Simulation summary

We ran rev-vdW-DF2 on Ge4S2SeTe (Pm) (remark: doubtful: the gap is so narrow that the bands may be inverted) and found that its harmonic mean of the directional hole effective masses is 0.213 m_0.
When zinc-blende InP is calculated with DFT-PBEsol, the calculated lowest direct bandgap is 0.329 eV. Experiment gives it a band gap of 1.35 eV (sphalerite, at Γ).
We ran PET-MAD-S 1.6+D3(BJ) (machine-learned potential) on BrSSb (Pnma) (biaxial ε$_{∥}$ = -1.2%, (100) plane) and found that its strain-induced change in total energy is 1.213 meV atom⁻¹ and its average of the two in-plane principal stresses (tension taken as positive) is -0.606 GPa.
When Mn3CoPdNi (P4mm) is calculated with PET-OMat-S (machine-learned potential), the C44 is 94.80 GPa.
When ThPt3 (Pm-3m) is calculated with DFT (LDA), the frequency of the lowest Γ-point optical mode (negative values denote imaginary frequencies) is 98.49 cm⁻¹.
When 4H-Ag (P63/mmc) (started as P63/mmc) is calculated with AM05, the DOS near E$_{F}$ (about ±0.2 eV) is 0.273 states/eV per atom and the relative energy E$_{rel}$ (reference: R$\bar{3}$m structure) is -1.61 meV atom⁻¹.
We ran r²SCAN+rVV10 on 1T-Se$_{2}$Ta (biaxial ε$_{∥}$ = -1.5%, (0001) plane) and found that its volume per atom is 21.8 A^3/atom. When unstrained Se2Ta (P63/mmc) is measured, the volume is 21.67 Å³/atom (diffraction).
We ran BLYP on AgBr$_{2}$Na (P4/mmm) and found that its formation energy is -1.15 eV/atom.
When Cs$_{3}$NbO$_{8}$ (I$\bar{4}$2m) is calculated with DFT-r2SCAN, the calculated lowest direct bandgap is 3.540 eV.
We ran DFT-PBEsol on B19 IrMo (+2% strain along the [010] axis, no transverse cell relaxation) and found that its DOS near E$_{F}$ (about ±0.2 eV) is 0.686 states/eV per atom, its mean Fermi speed is 5.581 10⁵ m/s, its strain-induced change in total energy is 11.14 meV atom⁻¹ and its stress along the uniaxial loading direction (positive for tension) is 11.95 GPa.
We ran DFT-PBE on Ag$_{2}$CuIr$_{3}$ (P3m1) (same cell size and shape as Co$_{3}$Ag$_{2}$Cu) and found that its DOS near E$_{F}$ (about ±0.4 eV) is 0.793 states/eV per atom.
When GaAlN2 (P3m1) (+2% biaxial strain in the (0001) plane, other dimensions held) is calculated with GLLB-SC, the calculated lowest direct bandgap is 4.155 eV.
When MnSi (P6$_{3}$/mmc) (starting prototype: wurtzite) is calculated with SevenNet-l3i5 (machine-learned potential), the relative energy E$_{rel}$ (reference: P213 structure) is 699.8 meV atom⁻¹.
We ran SevenNet-0 (machine-learned potential) on TiSi3C4 (P3m1) (remark: without LO-TO splitting) and found that its highest phonon wavenumber at q = 0 (without LO–TO splitting) is 841 cm⁻¹.
We ran DFT-PBEsol on AsBInP (P3m1) (biaxial ε$_{∥}$ = -0.8%, (10$\bar{1}$0) plane) and found that its c-axis length is 6.342 Å, its ρ$_{calc}$ is 5.092 g/cm^3, its average distance from each atom to its closest neighbor is 2.139 Å, its d$_{min}$(In–first shell) is 2.439 Å, its longest center-to-vertex distance in the In coordination polyhedron is 2.586 Å and its relative change in the (10$\bar{1}$0) interplanar spacing is 0.594 %.
We ran DFT-PBE on LuCoGa5 (P4/mmm) (-3% uniaxial strain along [001]) and found that its cell parameter a is 4.234 Å, its c-axis length is 6.549 Å, its ρ$_{calc}$ is 8.238 g/cm^3, its average distance from each atom to its closest neighbor is 2.596 Å, its d$_{min}$(Co–first shell) is 2.468 Å and its longest center-to-vertex distance in the Co coordination polyhedron is 2.468 Å. Experimentally, unstrained LuCoGa5 (HoCoGa5-type tetragonal, P4/mmm) has a = 4.184, c = 6.718 Å (single crystal).